Simulation summary

thenardite-type cadmium orthosilicate
functional: r2SCAN
volumetric mass density: 6.009 g/cm³
average nearest-neighbor distance ⟨dNN⟩: 1.799 Å
unit-cell parameter a: 6.014 Å
length of lattice vector b: 9.815 Å
c: 11.87 Å
average of the 6 shortest interatomic distances from the Cd site: 2.341 Å
experiment: a = 6.011 Å (single crystal, single-crystal X-ray diffraction, on the paper's own axes)

rhombohedral CuCdZn5Se7 (space group #160)
functional: r2SCAN
volumetric mass density: 5.413 g/cm³
average nearest-neighbor distance ⟨dNN⟩: 2.451 Å
unit-cell parameter a: 4.012 Å
c: 69.70 Å
average of the 4 shortest interatomic distances from the Cu site: 2.412 Å